First-principles data

tetragonal ordered PbS0.4Se0.2Te0.4 in I4mm, (110)-plane biaxial strain: +1%; r2SCAN; volume: 31.9 Å³/atom
orthorhombic TiAg2SSe2 in Cmc21; PBEsol; volume: 22.4 Å³/atom
CrPt3 in I4/mmm, spins up-down-up-down; PBEsol; net magnetic moment: 0.00 μB/atom; vs experiment: Cr0.25Pt0.75 (Pm-3m): saturation moment per atom 0.63 μB (spontaneous magnetization)
rhombohedral ScNaTe2 in R-3m; PET-OMat-S (machine-learned potential); lowest optical phonon at the zone centre (negative if imaginary): 87.84 cm⁻¹
tetragonal CdRbCl2Br in P4/mmm, under uniaxial strain of -1% in the [001] direction; EV93; mean electron effective mass: 0.26 m_e
tetragonal Y4Ce4Ba in I4/mmm; HSE06; volume: 33.6 Å³/atom
tetragonal VTaP2O10 in P4mm, pressurized to 4 GPa; PET-OMat-S (machine-learned potential); volume: 11.6 Å³/atom
rhombohedral ordered Ga0.6Al0.4P0.2Sb0.8 in R3m, under uniaxial strain of -2.4% in the [11-20] direction; MACE-MPA-0 (machine-learned potential); volume: 27.8 Å³/atom